DFT results

In experiments on La2Zn17 (R-3m), the formation enthalpy is -473 kJ/mol (give or take 0.036, at 298 K, by solution calorimetry in tin). Within DFT-r2SCAN, La2Zn17 (space group No. 166) is found to have an energy of formation of -0.30 eV per atom.
Within DFT-r2SCAN, BaMgCuSn2 (space group No. 119) is found to have an energy of formation of -0.43 eV per atom.
RaMn2As2 (space group I4/mmm) was studied in r²SCAN+rVV10, where its energy of formation equals -0.95 eV per atom.
Within DFT-r2SCAN, La3In4Ga2 (space group C2/m) is found to have an energy of formation of -0.68 eV per atom.
NiZnGa (space group No. 38) was studied in DFT-r2SCAN, where its energy of formation equals -0.28 eV per atom.
BaSr3Zr4Se12 (space group No. 6) was studied in r²SCAN+rVV10, where its energy of formation equals -1.91 eV per atom.
Within DFT-r2SCAN, La5Au2In (space group No. 140) is found to have an energy of formation of -0.64 eV per atom.
Ti3AuC (space group No. 11) was studied in DFT-r2SCAN, where its energy of formation equals -0.65 eV per atom.